First-principles data

PET-OMat-S (machine-learned potential) gives NiPtCoFe (No. 47) an incompressibility of 178 GPa.
GGA-PBEsol predicts that NbLiCl6 (No. 148) has an incompressibility of 14 GPa.
Experiment gives AgI (Fm-3m) a bulk modulus of 26 GPa (B1, 298 K, high-pressure phase, extrapolated to zero pressure, Birch-Murnaghan fit with K0' assumed 5.4, high-pressure X-ray diffraction). PET-OMat-S (machine-learned potential) gives rock-salt AgI an incompressibility of 35 GPa.
GGA-PBEsol gives ordered Sn0.5Si0.5O2 (No. 109) an incompressibility of 216 GPa.
As measured, InAs (F-43m) has a bulk modulus of 59.1 GPa (300 K, average of literature values). r²SCAN gives InAs (No. 71) an incompressibility of 71 GPa.
GGA-PBE predicts that PbSiGe2 (No. 115) has an incompressibility of 49 GPa.
MACE-MPA-0 (machine-learned potential) predicts that NiPdPt2Si4 (No. 6) has an incompressibility of 163 GPa.
PET-OMat-S (machine-learned potential) predicts that GaAl2N3 (No. 139) has an incompressibility of 251 GPa.
GGA-PBEsol predicts that AlInCu2O4 (No. 10) has an incompressibility of 155 GPa.
MACE-MPA-0 (machine-learned potential) gives Fe2GeSi (P-6m2) an incompressibility of 155 GPa.
MACE-MPA-0 (machine-learned potential) gives Bi2ZrZn4As2 (No. 123) an incompressibility of 50 GPa.
GGA-PBEsol gives L12 AgCu3 (No. 221) an incompressibility of 151 GPa.
GGA-PBEsol gives AgCu (P4/mmm) an incompressibility of 142 GPa.
As measured, unstrained ZnSe (zincblende, F-43m) has a bulk modulus of 62.4 GPa. GGA-PBEsol predicts that ZnSe (No. 216) (fixed ZnS cell) has an incompressibility of 124 GPa.
GGA-PBEsol gives chalcopyrite CdSnP2 (I-42d) (on the lattice of CdSnAs2) an incompressibility of 37 GPa.
PET-OMat-S (machine-learned potential) predicts that Co2Pt2GeSi3 (No. 6) has an incompressibility of 171 GPa.
GGA-PBE predicts that InSc2AlN4 (P3m1) has an incompressibility of 144 GPa.
PET-MAD-S 1.6+D3(BJ) (machine-learned potential) predicts that AlGa3TlN5 (No. 160) has an incompressibility of 176 GPa.
PET-OMAD-S (machine-learned potential) gives antiperovskite PbCa3O (No. 221) (external pressure of 1 GPa) an incompressibility of 62 GPa.
DFT-LDA gives SnCsBr3 (No. 221) (fixed CsSnI3 cell) an incompressibility of 12 GPa.
MACE-MPA-0 (machine-learned potential) predicts that Al2CuRh (No. 10) has an incompressibility of 144 GPa.
DFT-LDA gives SnCuO2 (No. 99) an incompressibility of 46 GPa.
PBE+D3(BJ) predicts that BiLiSCl2 (No. 63) has an incompressibility of 38 GPa.
SevenNet-0 (machine-learned potential) gives Co2CuNb (No. 123) (remark: doubtful: it relaxed to a cell whose proportions differ from the given one's by over 8%) an incompressibility of 190 GPa.
BLYP predicts that PbHgNa2Li4 (No. 123) has an incompressibility of 23 GPa.
SevenNet-l3i5 (machine-learned potential) predicts that Al2Mo3Ti3C4 (No. 156) has an incompressibility of 189 GPa.
SevenNet-l3i5 (machine-learned potential) gives Fe2MnNi (P2/m) an incompressibility of 301 GPa.
In experiments on LaAs (Fm-3m), the bulk modulus is 92 GPa. SevenNet-0 (machine-learned potential) predicts that LaAs (P63/mmc) (started as NiAs type) has an incompressibility of 59 GPa.
MACE-MPA-0 (machine-learned potential) gives VTiLa2O6 (No. 225) an incompressibility of 187 GPa.
PET-OMat-S (machine-learned potential) predicts that Mn2CoFe (No. 225) has an incompressibility of 147 GPa.
r²SCAN predicts that KBiO2 (R-3m) has an incompressibility of 76 GPa.
In experiments on GaLaO3 (Pnma), the bulk modulus is 165 GPa (second-order Birch-Murnaghan fit to published V-P data). r²SCAN predicts that GaLaO3 (No. 221) has an incompressibility of 205 GPa.